TlCl [Fm-3m] | rSCAN | volume 32.9 Å³ per atom [observed: TlCl (Pm-3m): volume = 29.68 Å³/atom (diffraction)]
zirconia [Pca21, no. 29], +2.4% strain along the [100] axis, no transverse cell relaxation | r2SCAN | mean distance to the nearest neighbour 2.070 Å | shortest distance from Zr to its first shell of neighbours 2.042 Å | longest distance from Zr to its first shell of neighbours 2.354 Å
SnSi3CGe3 [Cm, no. 8], uniaxial strain ∥ [100]: +2% | PET-OMAD-S+D3(BJ) (machine-learned potential) | volume 18.9 Å³ per atom
NbTaY6O14 [C2/m, no. 12], under biaxial strain of +1.5% in the (010) plane | r2SCAN (remark: doubtful) | mean electron mass 2.65 electron masses
NiCoIrTi [Pmmm, no. 47] | PBE | energy of formation -0.49 eV per atom
Al3In [Pm-3m], -0.75% biaxial strain in the (111) plane | LDA | volume 18.0 Å³ per atom
InScN2 [R-3m, no. 166], under biaxial strain of -1.2% in the (0001) plane | PET-OMat-S (machine-learned potential) | lowest optical phonon at the zone centre (negative if imaginary) 134.6 cm⁻¹
ZrSc2MgO6 [P21/c, no. 14] | PBEsol | density 4.564 g/cm³ | mean distance to the nearest neighbour 2.037 Å | lattice constant a 7.714 Å | lattice constant b 5.181 Å | lattice constant c 5.494 Å | β of the conventional cell 92.52 °
FeRuO3 [R3m, no. 160] | PBE | density 5.297 g/cm³ | mean distance to the nearest neighbour 1.902 Å | lattice constant a 5.467 Å | lattice constant c 7.445 Å | mean distance from the Ru site to its 3 nearest neighbours 1.901 Å
AlInSc2O6 [P-6m2, no. 187] | PBEsol | density 4.663 g/cm³ | mean distance to the nearest neighbour 1.999 Å | lattice constant a 3.387 Å | lattice constant c 11.74 Å | mean distance from the In site to its 5 nearest neighbours 2.046 Å
Ti3NiSi4 [Pm], +1.5% uniaxial strain along [010] | WC | density of states within about 0.2 eV of the Fermi level 0.477 states/eV per atom
strontium stannate [P4/mbm, no. 127], under biaxial strain of -0.8% in the (001) plane | PBE | energy relative to the unstrained cell 1.534 meV/atom | mean in-plane stress, positive in tension -2.012 GPa
Zn3InScO6 [R3m], +2% uniaxial strain along [11-20] | PET-OMAD-S (machine-learned potential) | volume 12.5 Å³ per atom
aluminum diboride [P6/mmm, no. 191], under biaxial strain of +0.75% in the (10-10) plane | PBEsol | lowest optical phonon at the zone centre (negative if imaginary) 284.0 cm⁻¹
ruthenium monosilicide [P63/mmc, no. 194], at 4.5 GPa | LDA (remark: doubtful) | mean Fermi velocity 2.364 10⁵ m/s
Ga4N3As [Cm, no. 8] | LDA | energy of formation -0.39 eV per atom